Simulation summary

[PBE+D3(BJ)] InLiO2(001) surface (I4_1/amd), 7.1 Å film (remark: doubtful: it includes the strain energy of another functional's geometry): surface energy per unit area = 1.1 J m⁻²
[PBE] ClH2Sc(11-20) surface (P6/mmm), 7.1 Å film: calculated VBM–CBM gap = 1.2 eV
[PBE] GeO2, thin (0001)-oriented layer, about 10 Å thick, with Se for the outermost O: E_vac − E_CBM = 5.3 eV
[PBE+D3] ordered Ga0.2Al0.8As(100) surface (I-4), 9.0 Å film: ionisation energy = 4.9 eV
[PBEsol] CoIr, thin (001)-oriented layer, about 9 Å thick ({311} on the underlying cubic axes), with Al for the outermost Ir: spin polarization around the Fermi energy = -10.74 %, max. atomic spin moment ms = 0.768 μB
[PBE+D3(BJ)] MoSTe (P-3m1), I-on-Te substitution (I_{Te}), under -0.8% of biaxial strain in the (0001) plane (on the ordered crystal's own axes), 12.5% I (remark: doubtful): mean dopant–neighbour distance over the 3 closest atoms = 2.777 Å
[HSE06@PBE] 3R-GaSe, 2D sheet, 2 layers: calculated VBM–CBM gap = 2.2 eV; vs measured: GaSe (R3m): band gap = 2.3 eV (film, doped, 3 layers, 77 K, Scanning tunnelling spectroscopy)
[PBE+D3(BJ)] I6PbSn (R3), 2D sheet, 1 layer: formation energy per atom = -0.7 eV per atom
[PBE] GaAlO3 (R3c), (11-20) surface, 9.8 Å film: E_vac − E_CBM = 4.9 eV
[r²SCAN] Sb2Te3 (R-3m), 2D sheet, 1 layer: E_vac − E_CBM = 4.1 eV
[PBE] Mn2PAsS6, neutral S vacancy (next to 1 P) in a sheet, 30-atom cell: calculated HOMO-LUMO gap = 0.000 eV
[PBE] costibite CoSbS (Pmn21), (100) surface, 9.1 Å film: electronic density of states near the Fermi level (within about 0.2 eV) = 0.708 states/eV per atom
[PBEsol] N4Nb2TiV (P-3m1): a-axis lattice constant = 2.889 Å, lattice parameter c = 10.94 Å
[PBEsol] Ta2W(010) surface (Fmmm), 6.9 Å film: nearest-neighbor distance averaged over all atoms = 2.735 Å, z_max − z_min of the slab's atomic positions = 4.589 Å, minimum interatomic distance = 2.708 Å
[PBE] AlCuNi(100) surface (I4mm), 7.4 Å film: surface energy per unit area = 1.8 J m⁻²
[PBEsol] L12 Ag3In: a-axis lattice constant = 4.139 Å; vs measured: a = 4.144 Å (diffraction)